Computed values

crystal & symmetry & functional & result & experiment \\
\hline
LiEuOTe & #129 & the Hubbard-I limit (on PBEsol, with multiplets scaled to measurement) & charge transfer energy ΔCT from the occupied bands to the 4f shell 2.2 eV; lanthanide valence in the Hubbard-I approximation 3 & - \\
lithium tetrafluoroborate & #141 & PBE0 & calculated smallest valence-to-conduction band separation at the same k-point 12.06 eV; D_calc 2.57 g cm⁻³; energy above the lowest-energy combination of other phases 64 meV/atom & LiBF4 (orthorhombic): density 1.967 g/cm³ \\
Pt2HfGa & #194 & r2SCAN & formation enthalpy -1.08 eV atom⁻¹ & - \\
enargite-type Cu3SbS4 & - & r2SCAN & atomic volume 19.4 Å³ per atom & Cu3SbS4 (I-42m): volume 19.55 Å³/atom (diffraction) \\